Simulation summary

Task: estimate the r2SCAN result for Ni7AlGe2 in I4/mmm, #139.
Answer: mean atomic volume 12.3 Å^3/atom

Q: What does PBEsol give for Si5S6 in C2/m, #12 (-0.8% uniaxial strain along [100])?
A: The mean atomic volume is 16.9 Å^3/atom.

Q: What does rSCAN give for tellurium(IV) bromide in I4_1/amd, #141?
A: The theoretical band gap is 2.61 eV.

Q: What does HSE06+D3(BJ) give for C16H30Si2 in P-1 (at 0.5 GPa)?
A: The theoretical band gap is 4.89 eV.

Q: What does r²SCAN+rVV10 give for SrCaCo4O4 in I422, #97?
A: The E_form is -0.88 eV per atom.

Task: estimate the r2SCAN result for Sc5CuSe6S2 in R3m, #160 (+1% biaxial strain in the (0001) plane).
Answer: mean atomic volume 23.8 Å^3/atom

Q: What does PBEsol give for NiRuGe2 in P21/m?
A: The density of states within about 0.2 eV of the Fermi energy is 0.498 states/eV per atom.

In the lab, unstrained Ca2SnO4 (Pbam) shows a volume of 13.02 Å³/atom (diffraction).
Task: estimate the r2SCAN result for Ca2SnO4 in Pbam (+1.5% biaxial strain in the (001) plane).
Answer: mean atomic volume 13.4 Å^3/atom

Q: What does PBEsol give for LiLuO2 in I4_1/amd, #141?
A: The mean atomic volume is 11.7 Å^3/atom.

Q: What does LDA give for BaPt2Sb2 in I4/mmm, #139?
A: The density of states within about 0.2 eV of the Fermi energy is 0.420 states/eV per atom.

Task: estimate the PBEsol result for Ni5AuIn2 in I4/mmm.
Answer: frequency of the lowest Γ-point optical mode (negative values denote imaginary frequencies) 36.60 cm⁻¹

Task: estimate the PBEsol+DMFT result for La2CrRu3P4 in P-4m2.
Answer: largest local d moment surviving at long times in the paramagnet 2.977 μ_B and instantaneous d-shell moment (maximum over sites) 3.365 μ_B

Q: What does HSEsol give for ZnPbO3 in R32?
A: The mean atomic volume is 11.9 Å^3/atom.

Task: estimate the rVV10 result for ZrTaSTe3 in P3m1, #156 (remark: without LO-TO splitting).
Answer: top zone-centre optical mode 276 cm⁻¹

Q: What does PET-OMat-S+D3(BJ) (machine-learned potential) give for InGaCl6 in C2 (remark: without LO-TO splitting)?
A: The top zone-centre optical mode is 287 cm⁻¹.

Q: What does PBEsol give for NiCo2Cu2Al in Imm2, #44?
A: The mean atomic volume is 11.3 Å^3/atom.

In the lab, unstrained KNbO3 (cubic perovskite, Pm-3m) shows a density of 4.634 g/cm³ (calculated from crystal structure).
Q: What does HSE06 give for KNbO3 in Pm-3m (+1% uniaxial strain along [001])?
A: The D_calc is 4.709 g cm⁻³, the mean nearest-neighbor separation is 2.156 Å, the shortest bond length from K to its first coordination sphere is 2.810 Å, the maximum first-shell K–neighbour separation r_max is 2.826 Å and the ⟨ε⊥⟩ is -0.166 %.

Q: What does optPBE-vdW give for RuNi2AlC in P4/mmm, #123?
A: The E_form is -0.20 eV per atom.

Task: estimate the r2SCAN result for NbNi3 in Pmmn (-2% uniaxial strain along [100]).
Answer: density of states within about 0.2 eV of the Fermi energy 0.616 states/eV per atom, ΔE vs. the undeformed cell 4.682 meV/atom and uniaxial stress (+ tensile, − compressive) -6.128 GPa

As measured, MgTe (P63mc) has a volume of 32.42 Å³/atom (diffraction).
Task: estimate the PBEsol result for magnesium telluride in F-43m, #216.
Answer: mean atomic volume 33.4 Å^3/atom

Q: What does PBEsol give for ZrGe2Si3N8 in Cc (remark: without LO-TO splitting)?
A: The top zone-centre optical mode is 1002 cm⁻¹.

Experiment gives CrN (Fm-3m) a formation enthalpy of -123.1 kJ/mol (298 K).
Task: estimate the LDA result for CrN in I4/mmm (remark: doubtful: it includes the strain energy of another functional's geometry).
Answer: E_form -0.66 eV per atom

Q: What does MACE-MPA-0 (machine-learned potential) give for CuGaOSe in P3m1, #156 (at 7.5 GPa)?
A: The mean atomic volume is 15.7 Å^3/atom.

Q: What does PET-MAD-S 1.6 (machine-learned potential) give for VB3 in R-3m, #166 (remark: without LO-TO splitting)?
A: The top zone-centre optical mode is 975 cm⁻¹.